PET-OMAD-S (machine-learned potential) gives InB2AlN4 in P3m1, #156 a B_0 of 217 GPa.
GGA-PBEsol predicts that Y6ScGaN8 in P2/m, #10 (under biaxial strain of +2.4% in the (001) plane, other dimensions fixed) has an average distance from each atom to its closest neighbor of 2.374 Å, a d_min(N–first shell) of 2.289 Å and a longest N bond length in the first coordination shell of 2.484 Å.
r²SCAN gives BaTiGe in P4/nmm, #129 (biaxial ε_∥ = +1.6%, (001) plane) a calculated band gap of 0.0 eV.
GW (G0W0 from PBE) predicts that MoSeTe in P-6m2, #187 (biaxial ε_∥ = -3%, (0001) plane) has a calculated minimum direct band gap of 1.120 eV.
Experiment gives Pd (Fm-3m) a shear modulus of 43.44 GPa (fcc (A1)), a Young's modulus of 117 GPa (fcc), a C11 of 234.1 GPa (0 K, adiabatic), a C12 of 174.15 GPa (single crystal, 220 K), a C44 of 72 GPa (single crystal) and a Poisson's ratio of 0.375. GFN1-xTB (tight binding) gives Pd in Fm-3m an arithmetic mean of the Voigt and Reuss shear moduli of 8.46 GPa, a modulus of elasticity (Hill average) of 24.92 GPa, an elastic tensor component C11 of 151.0 GPa, an elastic tensor component C12 of 148.5 GPa, an elastic tensor component C44 of 22.53 GPa and a VRH Poisson's ratio of 0.472.
GGA-PBE gives CoCu2Sn in P4/mmm an enthalpy of formation of 0.1 eV per atom.
GGA-PBEsol predicts that Hf4AgCu in C2/m, #12 (uniaxial [001] strain of -1%) has a longest Cu bond length in the first coordination shell of 3.166 Å and an avg. transverse strain ε_T of 0.352 %.
GFN1-xTB (tight binding) predicts that Ga4Al2P5As in Pmm2, #25 (uniaxial [010] strain of -1%) has a strain-induced change in total energy of 0.682 meV per atom and a uniaxial stress (tension positive) of -0.995 GPa.
As measured, unstrained CoFe (Pm-3m) has a volume of 11.66 Å³/atom (diffraction). GGA-PBEsol predicts that CoFe in Pm-3m, #221 (uniaxial [111] strain of -2%) has a volume of 11 Å^3/atom.
In experiments on ZnSe (P63mc), the volume is 22.39 Å³/atom (diffraction). Stillinger-Weber (force field) gives wurtzite ZnSe in P63mc a volume of 23 Å^3/atom.
PET-MAD-S 1.6 (machine-learned potential) predicts that KYCdN2 in P-4m2 has an enthalpy of formation of -0.5 eV per atom.
In the lab, AgInTe2 (I-42d) shows a formation enthalpy of -115.1 kJ/mol (powder, 298 K, solid-state EMF at 420-489 K). GGA-PBEsol gives chalcopyrite AgInTe2 an enthalpy of formation of -0.2 eV per atom.
GGA-PBE predicts that InAl2GaO6 in R3, #146 (biaxial ε_∥ = +3%, (0001) plane) (remark: without LO-TO splitting) has a top zone-centre optical mode of 630 cm^-1.
Measurements on Co0.5Mn0.5B (alloy, Pnma) find a saturation moment per atom of 0.4245 μB (VSM). GGA-PBEsol predicts that MnCoB2 in I-4m2, #119 has a net spin moment of 0.4 μB/atom.
r2SCAN+D3(BJ) predicts that SnGe3O8 in Cmmm, #65 (uniaxial [001] strain of -1.5%) has a direction-averaged hole mass m_h (harmonic mean) of 1.362 mₑ, a strain-induced change in total energy of 3.184 meV per atom and a uniaxial stress (tension positive) of -6.732 GPa.
GGA-PBEsol gives TaNbN2 in I41/amd, #141 a volume of 10 Å^3/atom.
In the lab, unstrained Al2O3 (α, R-3c) shows a band gap of 8.8 eV (300 K). HSE06@PBE gives Al2O3 in R3m, #160 (uniaxial [11-20] strain of -0.75%) a calculated band gap of 5.8 eV.
LDA predicts that CdSiSb2 in P3m1, #156 has a volume of 30 Å^3/atom.
r2SCAN+D3(BJ) predicts that AsNbS4 in Cm has a density of electronic states g(E) within roughly 0.2 eV on either side of the Fermi level of 0.083 states/eV per atom.
r²SCAN gives In4AlNAs4 in Cm, #8 a mean bond length between the N site and its 4 nearest neighbours of 2.192 Å.
r²SCAN predicts that TiTaMo4 in P2/m (-1.5% biaxial strain in the (001) plane) has a density of electronic states g(E) within roughly 0.2 eV on either side of the Fermi level of 0.794 states/eV per atom, a strain-induced change in total energy of 7.571 meV per atom and an avg. in-plane stress (+ = tension) of -4.824 GPa.
Experiment gives CrNiAs (P-62m) a saturation moment per atom of 0.3713 μB (powder, 4.2 K, SQUID magnetometry). LAK gives CrNiAs in P-62m, #189 a net spin moment of 1.0 μB/atom.
GGA-PBE predicts that Ba3ZnP2S in P4/mmm, #123 (under 0.5 GPa) has a unit cell dimension a of 4.642 Å, a cell parameter along the c axis of 10.88 Å, a ρ_calc of 4.048 g/cm³, an average distance from each atom to its closest neighbor of 2.741 Å, a d_min(Ba–first shell) of 3.106 Å and a longest Ba bond length in the first coordination shell of 3.285 Å.
PET-OMAD-S (machine-learned potential) gives Cd5Se4Te in I-4m2, #119 a B_0 of 49 GPa.
LDA gives TaTiRu2 in P4/mmm (-1.5% biaxial strain in the (100) plane) a density of electronic states g(E) within roughly 0.2 eV on either side of the Fermi level of 0.750 states/eV per atom, a strain-induced change in total energy of 7.198 meV per atom and an avg. in-plane stress (+ = tension) of -4.747 GPa.
PET-OMAD-S (machine-learned potential) predicts that Ga3As2Sb in Imm2, #44 has a volume of 25 Å^3/atom.
PET-MAD-S 1.6 (machine-learned potential) gives GaSb in Pa-3, #205 (under 2 GPa) a relative enthalpy (H − H_wurtzite) of 86.07 meV per atom.
HSE06 gives double perovskite MgLa2TiO6 (under 12 GPa) a calculated band gap of 5.0 eV.
GGA-PBEsol gives ZrTi2N3 in I4/mmm (-4.5% uniaxial strain along [100]) a volume of 10 Å^3/atom.
GGA-PBEsol predicts that MgZn5O6 in C222, #21 (uniaxial [001] strain of -1.5%) has a longest Mg bond length in the first coordination shell of 1.965 Å and an avg. transverse strain ε_T of 0.657 %.
Experiment gives NiF2 (P42/mnm) a volume of 11.11 Å³/atom (diffraction). PET-OMat-S (machine-learned potential) predicts that rutile-type NiF2 has a volume of 12 Å^3/atom.
Experiment gives FeBO3 (R-3c) a = 4.626, c = 14.493 Å (diffraction). Experiment gives FeBO3 (trigonal, R-3c) a density of 4.28 g/cm³ (298 K, X-ray density). r²SCAN gives calcite-type FeBO3 in R-3c (no spin) a unit cell dimension a of 4.491 Å, a cell parameter along the c axis of 13.58 Å, a ρ_calc of 4.817 g/cm³ and an average distance from each atom to its closest neighbor of 1.488 Å.